DFT results

[optB88-vdW] chalcopyrite CdSnAs2: average volume per atom = 29.1 Å^3/atom
[revPBE] rock-salt RbBr (Fm-3m): optical dielectric constant = 2.32; vs experiment: electronic permittivity 2.3 (square of refractive index)
[DFT (r2SCAN)] AlB2-type MnB2: average volume per atom = 7.9 Å^3/atom; vs experiment: volume 7.92 Å³/atom (diffraction)
[r²SCAN+rVV10] skutterudite LaRu4P12: net magnetic moment μ = 0.00 μ_B/atom
[BEEF-vdW] Nb3Ir (Pm-3n): average volume per atom = 17.3 Å^3/atom; vs experiment: volume 16.89 Å³/atom (diffraction)
[r²SCAN+D3] CoCO3 (R-3c) (remark: D3 may have made this false): formation energy per atom = -1.40 eV per atom; vs experiment: formation enthalpy -716 kJ/mol, or -1.48 eV/atom (hexagonal)
[optB88-vdW] zinc-blende BP (F-43m): bulk modulus B0 = 161 GPa; vs experiment: bulk modulus 173 GPa (zinc blende, elastic measurements)
[r²SCAN0] 1T-HfTe2 (P-3m1): theoretical lowest direct bandgap = 1.93 eV
[DFT (PBE)] cristobalite-type BPO4 (I-4): average volume per atom = 11.0 Å^3/atom; vs experiment: volume 10.38 Å³/atom (diffraction)
[optB88-vdW] B2 FeAl: C33 = 260 GPa, C44 = 135 GPa, C66 = 135 GPa
[BLYP] tetragonal TlS (I4/mcm): lattice constant a = 8.331 Å, lattice constant c = 7.172 Å; vs experiment: a = 7.77, c = 6.79 Å (TlSe type, polycrystal, X-ray diffraction)
[r²SCAN+rVV10] CeCoIn5 (P4/mmm) (remark: in its own antiferromagnetic order): net magnetic moment μ = 0.00 μ_B/atom